First-principles data

According to HSEsol, the neutral Zn vacancy in Pd₅Zn (No. 189) (calculated in a cell of 36 atoms) has a density of states within about 0.4 eV of the Fermi level of 1.017 states/eV per atom.
At the GGA-PBEsol level, CrPd₂Au (No. 123) shows a density of states within about 0.4 eV of the Fermi level of 0.910 states/eV per atom, a spin polarisation near the Fermi level of 74.56 % and a largest spin moment on one atom of 3.164 μB.
At the GGA-PBEsol level, CoCu₆ (No. 148) shows a density of states within about 0.4 eV of the Fermi level of 0.648 states/eV per atom, a spin polarisation near the Fermi level of -48.51 % and a largest spin moment on one atom of 1.321 μB.
According to vdW-DF-cx, substitutional Zn on the Cu site in SrNiCuGa (No. 160) (site fraction 1/8) has a density of states within about 0.4 eV of the Fermi level of 0.550 states/eV per atom.
According to HSE, Ge substituting for Al (next to 6 Ag, 7 Al and 1 Y) in YAg5Al7 (C2) (1 in 14) has a density of states within about 0.4 eV of the Fermi level of 0.215 states/eV per atom.
At the r²SCAN+D3(BJ) level, a neutral O interstitial defect in PtSTe (No. 12) (calculated in a cell of 36 atoms) shows a density of states within about 0.4 eV of the Fermi level of 0.212 states/eV per atom.
According to GFN1-xTB (tight binding), substitutional N on the C site (site 7 of 8) in TaSi₇C₈ (No. 160) (N doping level: 12.5%) has a density of states within about 0.4 eV of the Fermi level of 0.155 states/eV per atom.
According to GGA-PBEsol, substitutional Au on the Pt site in Ir₂Rh₉Pt (No. 123) (site fraction 1/4) has a density of states within about 0.4 eV of the Fermi level of 1.290 states/eV per atom.
At the HSE level, a neutral Au interstitial in Sr2AuSb (P4/mmm) (32-atom cell) shows a density of states within about 0.4 eV of the Fermi level of 0.247 states/eV per atom.
At the GGA-PBEsol level, Li₂MgCoN₂ (No. 160) (remark: not the ground state; doubtful: it relaxed to a cell whose proportions differ from the given one's by over 8%) shows a density of states within about 0.4 eV of the Fermi level of 0.435 states/eV per atom, a spin polarisation near the Fermi level of -22.56 %, a shear modulus (Hill average) of 80.08 GPa, a Young's modulus (Hill average) of 194.4 GPa, a largest spin moment on one atom of 1.715 μB and a Poisson's ratio (Hill average) of 0.214.
At the SOGGA level, a neutral Ge-on-Co antisite defect in Hf₃Co₄Ge₂Si₂ (No. 71) (calculated in a cell of 33 atoms) shows a density of states within about 0.4 eV of the Fermi level of 0.527 states/eV per atom.
At the r²SCAN+rVV10 level, Mn₂CrGeS₆ (No. 146) shows a density of states within about 0.4 eV of the Fermi level of 0.303 states/eV per atom, a spin polarisation near the Fermi level of 45.82 % and a largest spin moment on one atom of 3.904 μB.
At the vdW-DF3-opt2 level, the neutral Se vacancy (next to 2 Ca and 4 La) in Ca₄LaSe₅ (No. 139) (calculated in a cell of 30 atoms) shows a density of states within about 0.4 eV of the Fermi level of 0.269 states/eV per atom.
At the OFR2 level, V5RuGe2 (P-4m2) shows a density of states within about 0.4 eV of the Fermi level of 0.606 states/eV per atom.
According to HSE12s, Ti₂ZnN MAX phase has a density of states within about 0.4 eV of the Fermi level of 0.371 states/eV per atom.
At the r²SCAN+SOC level, Li substituting for Pd (next to 3 La and 6 Zn) in La3Pd4Zn4 (C2/m) (1 in 12) shows a density of states within about 0.4 eV of the Fermi level of 0.541 states/eV per atom.
According to GGA-PBEsol, Pt₅In (No. 12) has a density of states within about 0.4 eV of the Fermi level of 0.890 states/eV per atom.
At the r²SCAN level, substitutional Ca on the Sr site in SrMgPdZn (No. 160) (site fraction 1/13) shows a density of states within about 0.4 eV of the Fermi level of 0.472 states/eV per atom.
According to r²SCAN+SOC, a neutral Pd vacancy (next to 4 Cu and 8 Pd) in Pd6CuBi (P4/mmm) (32-atom cell) has a density of states within about 0.4 eV of the Fermi level of 0.835 states/eV per atom.
At the LDA level, GeSi₂C₂Sn (No. 25) shows a density of states within about 0.4 eV of the Fermi level of 0.168 states/eV per atom.
At the GGA-PBEsol level, Ba₂RhAgN (No. 123) shows a density of states within about 0.4 eV of the Fermi level of 0.394 states/eV per atom, a shear modulus (Hill average) of 29.52 GPa, a Young's modulus (Hill average) of 76.67 GPa, an elastic constant C11 of 100.9 GPa, an elastic constant C12 of 22.34 GPa and an elastic constant C13 of 29.51 GPa.
At the optB88-vdW level, a neutral Mg-on-Y antisite in Mg9LaY2 (C2/m) (36-atom cell) shows a density of states within about 0.4 eV of the Fermi level of 0.751 states/eV per atom.
At the r²SCAN+D3(BJ) level, a neutral Zn vacancy in Y3Zn4Ga4 (C2/m) (33-atom cell) shows a density of states within about 0.4 eV of the Fermi level of 0.330 states/eV per atom.
According to LDA, CuCr₂Se₄ (No. 141) has a density of states within about 0.4 eV of the Fermi level of 0.344 states/eV per atom, a spin polarisation near the Fermi level of 67.96 % and a largest spin moment on one atom of 3.060 μB. Experiment gives CuCr2Se4 (spinel, Fd-3m) an ordered moment of 2.8079 μB (for Cr, 4.2 K, B site).
According to r²SCAN, substitutional Hf on the Cu site in Ba₂CuO₃ (No. 71) (site fraction 1/5) has a density of states within about 0.4 eV of the Fermi level of 0.100 states/eV per atom.
At the HSE12s level, a neutral Ga interstitial in Zr4PtGa3 (Pmm2) (32-atom cell) shows a density of states within about 0.4 eV of the Fermi level of 0.505 states/eV per atom.
According to GGA-PBEsol, YPdGa₂ (No. 63) has a density of states within about 0.4 eV of the Fermi level of 0.424 states/eV per atom.
According to HSE, Co3B (I-42m) has a density of states within about 0.4 eV of the Fermi level of 0.179 states/eV per atom, a spin polarisation near the Fermi level of 4.14 % and a largest spin moment on one atom of 1.926 μB. Experimentally, Co3B (Pnma) has an ordered moment of 1.116 μB (for Co, saturation magnetization).
According to GGA-PBEsol, a neutral Ag vacancy (site 3 of 3) in Sr2Ag4ZnSn3 (P-4m2) (30-atom cell) has a density of states within about 0.4 eV of the Fermi level of 0.468 states/eV per atom.
According to LDA, the neutral Ni vacancy (4-fold site) in CoNi₅S₈ (No. 119) (calculated in a cell of 28 atoms) has a density of states within about 0.4 eV of the Fermi level of 0.580 states/eV per atom.
According to r²SCAN, a neutral Ge vacancy (site 2 of 5) in SnGe11 (C222) (24-atom cell) has a density of states within about 0.4 eV of the Fermi level of 0.194 states/eV per atom.
At the r²SCAN level, substitutional Cu on the Cr site in Cr₂InS₄ (No. 141) (site fraction 1/8) shows a density of states within about 0.4 eV of the Fermi level of 0.298 states/eV per atom, a spin polarisation near the Fermi level of 70.25 %, a net spin moment of the cell of 22.25 μB and a largest spin moment on one atom of 3.166 μB.